DFT results

With HISS, we obtain for UCu$_2$P$_2$ (No. 164) a magnetic moment of 0.40 μB/atom. With DFT (LDA), we obtain for Ca$_2$Pb (dicalcium plumbide) (No. 62) (remark: doubtful: it relaxed to a cell whose proportions differ from the given one's by over 8%) a formation energy of -0.70 eV/atom. In experiments on Ca2Pb (Pnma), the formation enthalpy is -215.48 kJ/mol (298 K). Calculations on LaCdPTe (No. 166) with r2SCANh yield a calculated smallest direct gap of 1.144 eV. Calculations on AgInTe$_2$ (silver indium telluride) (No. 33) with DFT-r2SCAN yield a volume of 34.1 Å³/atom. Experiment gives AgInTe2 (I-42d) a volume of 33.02 Å³/atom (diffraction).